DFT results

B3LYP predicts that BaCu2GeS4 [P3121] has a volume of 23.1 Å3/atom. Experiment gives BaCu2GeS4 (P31) a volume of 21.65 Å³/atom (diffraction).

rev-vdW-DF2 gives layered lithium cobalt oxide a unit-cell parameter a of 2.833 angstrom and a length of lattice vector c of 13.895 angstrom. In the lab, it shows a = 2.815, c = 14.049 Å (layered rhombohedral R-3m, powder, 300 K, hexagonal setting, X-ray diffraction).

PBEsol+DMFT at 600 K, paramagnetic gives orthorhombic LuFeO3 [Pnma] (on the r2SCAN+U structure) a computed band-gap energy of 3.30 eV. As measured, it has an optical gap of 2.06 eV (orthorhombic perovskite, powder, direct-transition Tauc fit, UV-vis absorbance).

revPBE+D3 predicts that LiGaS2 (lithium thiogallate) [#33] has a computed direct band gap of 3.28 eV. When it is measured, the band gap is 4.15 eV (orthorhombic Pna21, single crystal, optical absorption).

PET-OMATPES (a learned potential that was trained on r2SCAN), at its own relaxed structure and not DFT's predicts that FeB-type lanthanum monosilicide [#62] has an enthalpy of formation of -0.81 eV atom⁻¹. Experimentally, LaSi (Pnma) has a formation enthalpy of -130 kJ/mol, or -0.65 eV/atom (298 K).

SCAN predicts that MnGeAs2 (manganese germanium diarsenide) [#122] has an enthalpy of formation of -0.14 eV atom⁻¹.

r2SCAN0 gives Tl4Ta2S11 [#2] (cell and ions relaxed in r2SCAN+rVV10) a computed direct band gap of 3.04 eV.

LAK predicts that B2 cobalt aluminide has a unit-cell parameter a of 2.883 angstrom. Experiment gives CoAl (Pm-3m) a = 2.85 Å (CsCl type).

HISS predicts that tetragonal scheelite bismuth vanadate (based on the r2SCAN crystal structure) has a computed band-gap energy of 3.79 eV.

PBEsol gives AuSe (gold monoselenide) [#12] a computed band-gap energy of 0.00 eV. In the lab, it shows a band gap of 0.6 eV (α, bulk).

rev-vdW-DF2 predicts that Zn2In2S5 [#160] has an enthalpy of formation of -0.65 eV atom⁻¹.

RPBE gives MgTe2O5 [#60] a static ε_r of 15.4. Measurements on MgTe2O5 (Pbcn) find a static permittivity of 10.5 (ceramic, at 5.3 GHz).

PBE0 predicts that MnSn2 (manganese distannide) [#140] has a spin moment per Mn atom of 4.12 μ_B. In experiments on it, the ordered moment is 2.33 μB (for Mn).

vdW-DF3-opt2 predicts that hexagonal rhenium diboride has a volume of 9.1 Å3/atom. Experiment gives it a volume of 9.08 Å³/atom (diffraction).

LAK gives Li2PbGeS4 [#121] a computed band-gap energy of 2.84 eV. In experiments on it, the band gap is 2.41 eV.

r²SCAN gives wurtzite cadmium selenide [#186] a volume of 28.9 Å3/atom. As measured, CdSe (P63mc) has a volume of 28.05 Å³/atom (diffraction).